Simulation summary

crystal	symmetry	theory	remark	result	experiment
orthorhombic BaSeS	Cmcm	vdW-DF3-opt1	-	formation energy -1.50 eV/atom	-
orthorhombic ZrMnCu₂Te₄	Fmm2	PBEsol+SOC	-	largest atomic spin magnetic moment 4.035 μ_B; maximum absolute local orbital moment 0.037 μ_B	-
tetragonal ordered K₀.₅Rb₀.₅HF₂	I422	LDA	-	calculated Eg (direct) 7.044 eV	-
purple plague (AuAl₂)	-	HSE	-	calculated energy band gap 0.00 eV	band gap 0 eV (a metal, no gap)
EuSnSeTe	R-3m	TASK	-	largest atomic spin magnetic moment 6.600 μ_B	-
NiAs-type NbS	P63/mmc	LDA	without LO-TO splitting	ω_max(Γ) 404 cm-1	-
tetragonal CuSrSeF	P4/nmm	GGA-PBEsol	-	atomic volume 17.6 Å³/atom	volume 18.25 Å³/atom (diffraction)
LaYPd2	Amm2	GAM	doubtful: it relaxed to a cell whose proportions differ from the given one's by over 8%	formation energy -0.61 eV/atom	-
scheelite lutetium niobate	-	r²SCAN	doubtful	effective mass of electrons 2.32 m₀	-
orthorhombic Sn₃CoHf₂	Cmmm	LDA (VWN)	-	density of electronic states g(E) within roughly 0.2 eV on either side of the Fermi level 0.857 states/eV per atom	-
tetragonal AuCaBa₂	P4/mmm	HSE	-	calculated energy band gap 0.00 eV	-
orthorhombic ordered Ga₀.₈Al₀.₂As₀.₄Sb₀.₆	Imm2	r²SCAN	-	hole conductivity effective mass (directional harmonic mean) 0.094 m₀	-